[DFT (PBE)] Cd5HgZn2Se8 (P3m1), -2% uniaxial strain along [0001] (remark: doubtful: the gap is so narrow that the bands may be inverted): mean electron effective mass = 0.04 electron masses
[MACE-MPA-0 (machine-learned potential)] GeSn5N8 (Pm): volume = 16.3 Å³ per atom
[DFT (PBE)] tetragonal VZr2N3 (I4/mmm, no. 139), on the lattice of HfZr2N3: net magnetic moment = 0.32 μB per atom
[DFT (PBE)] LaPt5 (P6/mmm), -1.5% biaxial strain in the (0001) plane: volume = 18.7 Å³ per atom [expt.: unstrained LaPt5 (P6/mmm): volume = 18.42 Å³/atom (diffraction)]
[DFT (PBEsol)] simple cubic Sn (remark: doubtful): density of states within about 0.4 eV of the Fermi level = 0.554 states/eV per atom
[DFT (PBEsol)] monoclinic HfTa2Nb3C6 (Cm, no. 8): shortest distance from Ta to its first shell of neighbours = 2.211 Å, longest distance from Ta to its first shell of neighbours = 2.234 Å
[MACE-MPA-0+D3(BJ) (machine-learned potential)] LiCuAg6O4 (C2), +1% biaxial strain in the (010) plane: energy relative to the unstrained cell = 0.806 meV/atom, mean in-plane stress, positive in tension = 0.914 GPa
[rev-vdW-DF2] trigonal Sc2Ge2Te5 (P-3m1, no. 164), -3% uniaxial strain along [1-100]: volume = 28.1 Å³ per atom
[DFT (PBEsol)] monoclinic Mn2PtCo (C2/m, no. 12), at 7.5 GPa: density of states within about 0.2 eV of the Fermi level = 1.410 states/eV per atom, mean Fermi velocity = 2.713 10⁵ m/s
[DFT (PBEsol)] rutile-type CrO2, -2.4% biaxial strain in the (110) plane: volume = 9.0 Å³ per atom [expt.: unstrained CrO2 (P42/mnm): volume = 9.50 Å³/atom (diffraction)]
[PET-OMat-S (machine-learned potential)] tetragonal GeScSbSe4 (I-4m2, no. 119), +2.4% uniaxial strain along [001]: energy relative to the unstrained cell = 4.662 meV/atom, uniaxial stress, positive in tension = 2.334 GPa
[DFT (PBEsol)] trigonal Nb2C (P-3m1, no. 164), +1% biaxial strain in the (0001) plane, other dimensions held: mean distance to the nearest neighbour = 2.192 Å, shortest distance from C to its first shell of neighbours = 2.192 Å, longest distance from C to its first shell of neighbours = 2.192 Å